Computed values

vdW-DF-cx run on rhombohedral boron monoselenide (space group R3m) finished: heat of formation = -0.16 eV per atom
r2SCAN run on rhombohedral Cs3Sc8Th3Se16 (space group R-3m) finished: heat of formation = -1.87 eV per atom
HSE06 run on tetragonal KPd2GaSe4 (space group P4/nmm) finished: heat of formation = -0.72 eV per atom
HSE06 run on tetragonal Ba3Cu2ScInO5Te2 (space group I4mm) finished: heat of formation = -2.09 eV per atom
r2SCANh run on monoclinic CdAl12Sn5O24 (space group Pm) finished: heat of formation = -2.68 eV per atom
r2SCAN run on half-Heusler HfPtGe finished: heat of formation = -1.09 eV per atom
r2SCAN run on zinc-blende lanthanum nitride finished: heat of formation = -1.44 eV per atom; vs expt.: LaN (Fm-3m): formation enthalpy -301.5 kJ/mol (298 K)
r2SCAN run on rhombohedral Ba3Sr3Sc2Ir2O12 (space group R32) finished: heat of formation = -2.74 eV per atom
r2SCAN run on rhombohedral ZrWC2 (space group R-3m) finished: heat of formation = -0.47 eV per atom
r2SCAN+rVV10 run on rhombohedral DyAg3Te3 (space group R-3) finished: heat of formation = -0.64 eV per atom
r2SCAN+rVV10 run on orthorhombic Ca3Cd2O5 (space group Immm) finished: heat of formation = -2.50 eV per atom
r2SCANh run on triclinic Ba4TiN4 (space group P-1) finished: heat of formation = -1.02 eV per atom
r2SCAN run on rhombohedral NaTaN2 (space group R-3m) finished: heat of formation = -1.12 eV per atom
r2SCAN run on WO3 (space group Ima2) finished: heat of formation = -2.30 eV per atom; vs expt.: WO3 (P21/c): formation enthalpy -842.9 kJ/mol
r2SCAN run on Pd5B2 (space group C2/c) finished: heat of formation = -0.26 eV per atom; vs expt.: formation enthalpy -179.3 kJ/mol (Mn5C2 type)
r2SCAN run on tetragonal Ir2ZnTe (space group P4/nmm) finished: heat of formation = -0.12 eV per atom